Benchmark for ScN (Fm-3m)

Bulk modulus. In the lab it is 221 GPa (powder, synchrotron XRD in a diamond anvil cell to 53.9 GPa). Calculations give 199.3 GPa with DFT (PBE), 214.5 GPa with r2SCAN meta-GGA and 228.9 GPa with DFT-LDA.

Direct gap. Measurements give 2.1 eV (smallest direct gap, rock-salt). Calculations give 1.30 eV with r2SCAN meta-GGA and 1.18 eV with rSCAN.

Lattice constant a. In the lab it is 4.44 Å (diffraction). Calculations give 4.436 Å with DFT-LDA.

Debye temperature. In the lab it is 721 K. Calculations give 915.3 K with r2SCAN meta-GGA, 925.9 K with DFT-LDA and 877.4 K with DFT (PBE).

Band gap. Measurements give 0.9 eV and 1.2 eV (rock salt, ARPES). Calculations give 0.00 eV with WC, 0.33 eV with r2SCAN meta-GGA, 0.00 eV with DFT-LDA and 0.22 eV with rSCAN.